Computed values

Compound	Space group	Case	Theory	Calculated smallest direct gap [eV]	experimental value
Sb2SeTe2	-	ultrathin sheet, uniaxial strain εxx = -0.5%, x ∥ shortest lattice vector	HSE06@PBE	1.182	-
rhombohedral zinc tin trioxide	No. 161	+3% equibiaxial strain in (0001), other strain components zero	PBE+D3(BJ)	0.717	unstrained ZnSnO3 (R3c): band gap 3.4 eV
orthorhombic ZnNa2S2	No. 72	-	DFT (PBEsol)	2.253	-
orthorhombic TaY3O7	No. 20	+2% axial strain along [010] at fixed cross-section	optB88-vdW	3.779	-
trigonal InBN2	No. 156	-	GW (G0W0@PBE)	1.597	-
diamond (carbon)	-	(001)-plane biaxial strain: -1%	HSE06+D4	6.895	unstrained C (diamond, Fd-3m): smallest direct gap 7.3 eV
orthorhombic Al3PAs2	No. 44	-	DFT (PBEsol)	1.459	-
trigonal Ga2InSb2As	No. 156	at 6 gigapascals	DFT-LDA	0.266	-
α-calcium difluoride	-	(001)-plane biaxial strain: +1%	PBE0@PBE	10.43	unstrained CaF2 (Fm-3m): smallest direct gap 12.1 eV (far-UV reflectance)
tetragonal Ti2CaBaO6	No. 123	-	rVV10	2.033	-
tetragonal GaAgSr2O4	No. 123	-	DFT (PBEsol)	1.629	-
trigonal ordered Ga0.5Sc0.5N	No. 156	-	DFT (PBE)	2.171	-